Computed values

Hg7S2Se2Te3 (R3m); Stillinger-Weber (force field); V/N: 29.4 Å3/atom
zinc telluride (P6422), under biaxial strain of +2.4% in the (11-20) plane; SevenNet-0+D3(BJ) (machine-learned potential); V/N: 25.9 Å3/atom; vs measured: unstrained ZnTe (F-43m): volume = 28.22 Å³/atom (diffraction)
Cd2Pb3S2Te3 (R3m); DFT-r2SCAN; V/N: 36.7 Å3/atom
LaSO3Cl (P21/m); r²SCAN+D3(BJ)-ATM; V/N: 22.4 Å3/atom
beryllium copper gallium telluride Be2CuGaTe4 (I-42m); PET-OMat-S (machine-learned potential); V/N: 25.3 Å3/atom
magnesium zinc selenide MgZn2Se3 (I-4m2); DFT-PBEsol; V/N: 23.6 Å3/atom
In4Se3S (R3m), uniaxial strain ε = -0.5% along [11-20]; rVV10; V/N: 29.7 Å3/atom
La4CS2 (Cmmm); optB88-vdW; V/N: 27.7 Å3/atom
CaNa2SiSTe3 (Cm); DFT-r2SCAN; V/N: 28.7 Å3/atom
In-Sn compound InSn (Pmmn); DFT-PBEsol; V/N: 25.9 Å3/atom
LaNi2PO (Cmcm); optPBE-vdW; V/N: 14.2 Å3/atom
barium palladium oxide BaPdO3 (P63mc), uniaxial strain ε = +2.4% along [11-20]; DFT-r2SCAN; V/N: 15.3 Å3/atom